Compound	Space group	System	Method	Remark	Result	observed
LiAgIn2Se4	Aem2, orthorhombic	-	SevenNet-0 (machine-learned potential)	-	bulk modulus K 32 GPa	-
Rb2MgCdF6	Fm-3m, cubic	-	GGA-PBEsol	-	E_f -2.86 eV atom⁻¹	-
IrCo6Ti5	Cmmm, orthorhombic	-	r2SCAN+rVV10	doubtful: it includes the strain energy of another functional's geometry	E_f -0.29 eV atom⁻¹	-
Na4K2I5Cl	C2/m, monoclinic	shear strain of +1.2% between the [010] and [001] directions	GGA-PBEsol	-	direction-averaged hole mass mh (harmonic mean) 0.895 m_e; E_strained − E_unstrained 0.116 meV atom⁻¹; shear stress component 0.095 GPa	-
TiPt3Zn2	P4/mmm, tetragonal	-	r²SCAN	-	cell volume per atom 14.6 Å³/atom	-
KTlC2O6	R-3, rhombohedral	-	MACE-MPA-0+D3(BJ) (machine-learned potential)	-	E_f -1.57 eV atom⁻¹	-
TiTaO4	P21/c, monoclinic	-	SevenNet-0 (machine-learned potential)	-	E_f -2.90 eV atom⁻¹	-
ScSb3Se4Te2	Cm, monoclinic	-	rev-vdW-DF2	-	cell volume per atom 28.6 Å³/atom	-
CoRu6Cu5	Immm, orthorhombic	-	GGA-PBEsol	-	E_f 0.36 eV atom⁻¹	-
Sb2O3	P63mc, hexagonal	under 4 GPa pressure	PET-OMat-S (machine-learned potential)	-	cell volume per atom 13.6 Å³/atom	Sb2O3 (Fd-3m) at ambient pressure: volume 17.34 Å³/atom (diffraction)
Ta4AuC2As	P-6m2	-	TM	-	cell volume per atom 14.3 Å³/atom	-
rock-salt SrO	Fm-3m, cubic	(110) in-plane biaxial strain of +3%	r²SCAN	-	direction-averaged hole mass mh (harmonic mean) 0.952 m_e; E_strained − E_unstrained 17.16 meV atom⁻¹; average in-plane stress (tensile positive) 5.288 GPa	-
MgHg5S6	C222	-	GGA-PBEsol	doubtful	E_f -0.38 eV atom⁻¹	-
NiIr2Se4	C2/m, monoclinic	-	r²SCAN	-	average distance from the Ir site to its 7 nearest neighbors 2.551 Å	-
MgZnSSe	P2/m, monoclinic	under 9 GPa pressure	r²SCAN	-	cell volume per atom 16.6 Å³/atom	-
CsCoCl3	P63/mmc	-	LDA	-	magnetic moment 0.60 Bohr magnetons per atom	-